Simulation summary

tetragonal TaFe₂Rh (I4/mmm, #139), constrained to the CrFe₂Rh lattice by DFT (PBEsol) → computed VBM–CBM gap 0.0 eV
tetragonal RbScO₂ (I4̄2d, #122), constrained to the RbAlO₂ lattice by N12 → computed VBM–CBM gap 4.7 eV
orthorhombic RuPtO₄ (Cmmm, #65), biaxial ε_∥ = -1.2%, (001) plane by DFT (r2SCAN) → computed VBM–CBM gap 0.0 eV
tetragonal TiCoAl (I4mm, #107), -1% uniaxial deformation along [001] by WC → computed VBM–CBM gap 0.0 eV
scheelite-type CaMoO₄ (I4₁/a, #88), biaxial ε_∥ = -0.5%, (110) plane by r2SCANh → computed VBM–CBM gap 4.8 eV; vs expt.: unstrained CaMoO4 (tetragonal scheelite, I41/a): band gap = 3.79 eV (powder, UV-vis diffuse reflectance)
cubic Hf₃TiO₈ (P4̄3m, #215) by DFT-LDA → computed VBM–CBM gap 3.4 eV
SnBr4 (I-42m) by GLLB-SC → computed VBM–CBM gap 5.0 eV
monoclinic AgAl₇ (P2/m, #10) by HSEsol+SOC → computed VBM–CBM gap 0.0 eV
trigonal Pt₂AgGa₂ (P3̄m1, #164) by PBEsol+SOC → computed VBM–CBM gap 0.0 eV
rhombohedral SrSb₂SnO₆ (R3, #146) by evGW@r2SCAN → computed VBM–CBM gap 5.1 eV
trigonal In₃N₂P (P31m, #157) by r2SCANh → computed VBM–CBM gap 0.2 eV
monoclinic Hg₂MgZn₃S₆ (Cm, #8), strained +6.75% in shear between [001] and [010] by hybrid DFT (HSE06) → computed VBM–CBM gap 1.7 eV
triclinic NICl (P1̄, #2) by DD-RSH-CAM → computed VBM–CBM gap 3.6 eV
tetragonal Pt₅InGa (P4/mmm, #123) by AM05 → computed VBM–CBM gap 0.0 eV
tetragonal Na₂BaS₂ (I4/mmm, #139) by hybrid DFT (HSE06) → computed VBM–CBM gap 3.3 eV
BaLiBSe3 (C2/m), at 6 GPa by hybrid DFT (HSE06) → computed VBM–CBM gap 1.8 eV
orthorhombic CaRuO₃ (Cmcm, #63) by TPSS (remark: doubtful: a missing or small moment may come from starting with too little spin, or none) → computed VBM–CBM gap 0.0 eV; vs expt.: CaRuO3 (Pnma): band gap = 0 eV (a metal, no gap)
tetragonal Sc₃Rh₂Pt (P4/mmm, #123) by DFT (r2SCAN) → computed VBM–CBM gap 0.0 eV
InScZnO4 (R3m) by DFT-LDA → computed VBM–CBM gap 1.8 eV
SiS2 (Pnnm) by TM → computed VBM–CBM gap 0.8 eV
Pb4Se3S (Cm), on the lattice of Sn4Se3S by r2SCANh → computed VBM–CBM gap 1.5 eV
orthorhombic BaCdAl₂Si (Imm2, #44) by hybrid DFT (HSE06) → computed VBM–CBM gap 0.0 eV
tetragonal Sc₂InYN₄ (P4mm, #99) by hybrid DFT (HSE06) → computed VBM–CBM gap 1.4 eV
tetragonal CaRhGa₃ (I4mm, #107) by DFT-LDA → computed VBM–CBM gap 0.0 eV
cubic Fe₃In (Pm3̄m, #221) by HISS → computed VBM–CBM gap 0.0 eV
tetragonal BeHg₃S₄ (I4̄2m, #121), biaxial ε_∥ = +0.5%, (001) plane by HISS → computed VBM–CBM gap 1.9 eV
tetragonal MgZnO₂ (I4₁/amd, #141), biaxial ε_∥ = -2.25%, (001) plane by evGW@r2SCAN → computed VBM–CBM gap 5.0 eV; vs expt.: Mg0.5Zn0.5O (alloy): band gap = 4.5 eV (film, metastable solid solution)
ZrHfNbN3 (P3m1), -1.5% biaxial strain in the (0001) plane by PBEsol+DMFT → computed VBM–CBM gap 0.0 eV
orthorhombic Zr₄Ag₄Al₃Ga (Imm2, #44) by hybrid DFT (HSE06) → computed VBM–CBM gap 0.0 eV
alpha-SnS by hybrid DFT (HSE06) → computed VBM–CBM gap 1.4 eV; vs expt.: band gap = 1.09 eV (Pnma)
trigonal CaPbSO₆ (P312, #149) by hybrid DFT (HSE06) → computed VBM–CBM gap 3.4 eV
tetragonal Nb₂Ni (I4/mcm, #140) by hybrid DFT (HSE06) → computed VBM–CBM gap 0.0 eV